In3AlSb3As (space group Cm) by PET-OMat-S (machine-learned potential) => K0 42 GPa
SrAu2O2 (space group I41/amd) by DSH => theoretical smallest valence-to-conduction band gap at the same k-point 3.087 eV
BeHg2Zn2Te5 (space group R3m) by HSE06 => theoretical smallest valence-to-conduction band gap at the same k-point 1.127 eV
NiSnF6 (space group R-3) by r²SCAN => atomic volume 13 Å³/atom; vs experiment: volume 13.18 Å³/atom (diffraction)
Pb4CdS5 (space group R-3m) by r²SCAN => theoretical smallest valence-to-conduction band gap at the same k-point 0.899 eV
LiCaP (space group P-62m) by LDA+SOC => theoretical band gap 1.3 eV
Mg7CdO8 (space group Pmmm) by DD-r2SCANH => theoretical smallest valence-to-conduction band gap at the same k-point 6.803 eV
GeSiC (space group P3m1), uniaxial [0001] strain of -1% by HSE06 => density of states within about 0.2 eV of the Fermi energy 0.140 states/eV per atom, total energy per atom referenced to zero strain 1.438 meV atom⁻¹, applied uniaxial stress (σ > 0 for tension) -3.255 GPa
L12 TaIr3 (space group Pm-3m), at 2 GPa by TM => theoretical band gap 0.0 eV
Zn5SSe4 (space group R3m) by PET-OMat-S (machine-learned potential) => atomic volume 23 Å³/atom
In5As4Sb (space group I-4) by PET-OMat-S (machine-learned potential) => arithmetic mean of the Voigt and Reuss shear moduli 23.59 GPa, Young's modulus E in the Hill approximation 60.39 GPa, elastic constant C11 72.18 GPa, elastic constant C12 29.62 GPa, elastic constant C13 35.45 GPa, elastic constant C33 65.77 GPa
TaRuCoPt (space group P2/m) by HSEsol => density of states within about 0.4 eV of the Fermi energy 0.305 states/eV per atom
KAsTe2 (space group R3m) by PBEsol => elastic constant C13 20.34 GPa, elastic constant C33 56.12 GPa, elastic constant C44 18.03 GPa, polycrystalline Poisson's ratio ν (Hill average) 0.267, longitudinal sound speed in the polycrystalline material 3.416 km s⁻¹, S-wave velocity of the polycrystalline material 1.926 km s⁻¹
Ca2WSe5 (space group C2) by TASK => theoretical band gap 0.9 eV
Hf2Zr3Cu (space group P4/mmm) by r²SCAN => atomic volume 21 Å³/atom
InAl2BSb4 (space group R3m) by MACE-MPA-0 (machine-learned potential) => heat of formation 0.1 eV/atom
Be2SnSiAs4 (space group I-4), ε_biax = -1.6% in the (110) plane by vdW-DF-cx => theoretical band gap 0.5 eV
Ba2As2O7 (space group Imma) by TM (remark: doubtful: it includes the strain energy of another functional's geometry) => heat of formation -1.9 eV/atom
Ga2At3 (space group I41/amd) by PET-MAD-S 1.6 (machine-learned potential) => softest optical mode frequency at q = 0 (negative if unstable) -38.07 cm-1
AgTlSe (space group Pnma), ε_biax = -1.6% in the (010) plane by r²SCAN => atomic volume 24 Å³/atom; vs experiment: unstrained AgTlSe (Pnma): volume 25.11 Å³/atom (diffraction)
SrCaPt2Ge6 (space group Amm2) by PET-OMat-S (machine-learned potential) (remark: without LO-TO splitting) => highest phonon wavenumber at q = 0 (without LO–TO splitting) 242 cm-1
VTlF3 (space group Pm-3m) by HSE06 => highest spin moment of any atom 2.458 Bohr magnetons
In4BP5 (space group R3m) by LDA => density of states within about 0.2 eV of the Fermi energy 0.034 states/eV per atom
Hf2NbRh6Zn3 (space group Immm), uniaxial [010] strain of -0.75% by r²SCAN (remark: without LO-TO splitting) => highest phonon wavenumber at q = 0 (without LO–TO splitting) 224 cm-1
BAl4As4Sb (space group I-4m2) by r²SCAN (remark: doubtful) => relative permittivity εr (electronic contribution, averaged over directions) 9.821, directionally averaged long-wavelength refractive index 3.134
tetragonal WO3 (space group P4/nmm), applied [001]–[110] shear of +3% by optB88-vdW => softest optical mode frequency at q = 0 (negative if unstable) -239.7 cm-1
W2ZnO4 (space group Fd-3m), ε_biax = -2.25% in the (111) plane by PBEsol => density of states within about 0.4 eV of the Fermi energy 0.408 states/eV per atom, total energy per atom referenced to zero strain 3.538 meV atom⁻¹, average of the two in-plane principal stresses (tension taken as positive) -2.077 GPa
CoSn2 (space group I4/mcm), uniaxial [100] strain of +2.4% by r2SCAN+SOC => theoretical band gap 0.0 eV
K2TlIn3Br6 (space group C2) by rev-vdW-DF2 (remark: doubtful: it includes the strain energy of another functional's geometry) => enthalpy of mixing ΔH_mix from the Immm end members KTl2Br3 and KIn2Br3 0.039 meV atom⁻¹
Zn2Pb3S3Se2 (space group R-3m) by r2SCAN+SOC => heat of formation -0.5 eV/atom
In4P2AsSb (space group I-42m) by GFN1-xTB (tight binding) => atomic volume 29 Å³/atom
Ta3VCo2 (space group Fmm2) by r²SCAN => density of states within about 0.4 eV of the Fermi energy 0.947 states/eV per atom, largest normal-mode wavenumber at the simulation cell's Brillouin-zone center 337.6 cm-1